Simulation summary

| compound | symmetry | case | functional | remark | work function φ [eV] | experimental value |
|---|---|---|---|---|---|---|
| (110) Al2CHf6N surface | No. 12 | thickness t = 6.3 Å | revPBE | - | 2.83 | - |
| HfS2Se2Sn | No. 6 | sheet, 2L | PBE+D3(BJ) | doubtful | 5.83 | - |
| (100) CeGeNi2Si surface | No. 107 | thickness t = 8.2 Å | DFT-r2SCAN | - | 3.95 | - |
| (11-20) AuNiSn2 surface | No. 164 | thickness t = 10.4 Å | DFT-PBE | - | 4.48 | - |
| SnSi4C3Ge2 | R3m | (11-20) surface, 7.0 Å film | WC | - | 4.52 | - |
| (100) LaSbTe surface | No. 129 | thickness t = 10.9 Å | DFT-PBEsol | - | 4.34 | - |
| (001) face-centered cubic Ag surface | - | thickness t = 10.1 Å | DFT-PBE | - | 4.21 | work function 4.64 eV (fcc, single crystal, (001) face) |
| (111) face-centered cubic Pd surface | - | thickness t = 13.4 Å | DFT-PBE | - | 5.21 | work function 5.67 eV ((111) face, from a review of measurements) |
| LuThAl6 | P-6m2 | (11-20) surface, 9.4 Å film | DFT-PBEsol | - | 3.82 | - |
| (11-20) C2NbTa surface | No. 166 | thickness t = 6.3 Å | DFT-PBE | - | 4.10 | - |
| MnP-type NiSi | Pnma | (100) surface, 5.1 Å film | DFT-PBE | - | 4.87 | NiSi (Pnma): work function 4.84 eV |
| (010) GeSi3W2 surface | No. 38 | thickness t = 9.1 Å | DFT-PBE | - | 4.41 | - |
| W2SnMoS6Se2 | - | sheet | DFT (LDA) | doubtful | 5.81 | - |
| B19 TiAu | Pmma | (110) surface, 7.3 Å film | DFT-PBEsol | - | 4.14 | - |
| HfSe4Sn | No. 10 | sheet, 1 ML | DFT (LDA) | - | 6.02 | - |
| YSc5N6 | C2/m | (100) surface, 14.3 Å film | DFT (LDA) | doubtful | 3.59 | - |
| ZrNiGe2 | Pmn21 | (100) surface, 5.9 Å film | DFT-PBE | - | 4.15 | - |
| WGe2 | I4/mmm | (001) surface, 12.3 Å film | WC | - | 4.53 | - |
| (010) CSeTa2 surface | No. 44 | thickness t = 9.7 Å | DFT-PBEsol | - | 4.58 | - |
| (110) HgPtSn surface | No. 216 | thickness t = 11.3 Å | DFT-PBEsol | - | 4.62 | - |
| (0001) C40 Si2Ta surface | - | thickness t = 6.6 Å | DFT-PBE | - | 4.20 | Si2Ta (P6222): work function 4.71 eV (298 K) |
| (001) Bi2Ca surface | No. 63 | thickness t = 6.8 Å | DFT-r2SCAN | - | 3.97 | - |
| (100) CNbTaTe surface | No. 44 | thickness t = 6.4 Å | DFT-PBE | - | 3.84 | - |
| GaSe | - | neutral antisite Ga on the Se sublattice in a sheet, 36-atom supercell | revPBE+D3(BJ) | doubtful | 4.70 | - |